Simulation summary

| compound | symmetry | system | method | result | experiment |
|---|---|---|---|---|---|
| Ge$_{3}$S$_{4}$Te$_{2}$ | P3m1, #156 | biaxial ε$_{∥}$ = -0.5%, (0001) plane | rev-vdW-DF2 | average DOS within approximately ±0.2 eV of the Fermi level 0.438 states/eV per atom; E$_{strain}$ 0.526 meV atom⁻¹; average in-plane normal stress (+ tensile, − compressive) -0.752 GPa | - |
| Co$_{2}$PbSn$_{3}$ | Fmm2, #42 | - | HSE12 | average DOS within approximately ±0.2 eV of the Fermi level 0.297 states/eV per atom | - |
| WZr$_{6}$ | R$\bar{3}$, #148 | - | r2SCAN | average DOS within approximately ±0.2 eV of the Fermi level 1.191 states/eV per atom | - |
| C15 Fe$_{2}$Zr | Fd$\bar{3}$m, #227 | - | r²SCAN+SOC | average DOS within approximately ±0.2 eV of the Fermi level 0.540 states/eV per atom; largest local spin magnetic moment μ$_{spin}$ 2.255 μ_B; maximum on-site orbital magnetic moment (absolute value) 0.037 μ_B | ordered moment = 2.11 μB (for Fe, leaving out a diffuse negative magnetisation, at 4.2 K, by polarised neutron diffraction, on a single crystal) |
| Bi$_{2}$Ti$_{3}$VZr$_{3}$ | P$\bar{6}$2m, #189 | - | AM05 | average DOS within approximately ±0.2 eV of the Fermi level 0.969 states/eV per atom | - |
| GdMn$_{2}$Si$_{2}$ | I4/mmm, #139 | - | PBEsol+SOC | average DOS within approximately ±0.2 eV of the Fermi level 0.539 states/eV per atom; largest local spin magnetic moment μ$_{spin}$ 6.723 μ_B; maximum on-site orbital magnetic moment (absolute value) 0.026 μ_B | - |
| SSe$_{5}$Sn$_{2}$V | P3m1, #156 | - | SCAN+rVV10 | average DOS within approximately ±0.2 eV of the Fermi level 0.298 states/eV per atom; spin polarization P close to the Fermi level 80.34 %; largest local spin magnetic moment μ$_{spin}$ 1.661 μ_B | - |
| Mo2N | I41/amd | +2.4% shear strain between [110] and [001] | r2SCAN | average DOS within approximately ±0.2 eV of the Fermi level 0.664 states/eV per atom; E$_{strain}$ 1.145 meV atom⁻¹; tangential stress 1.362 GPa | - |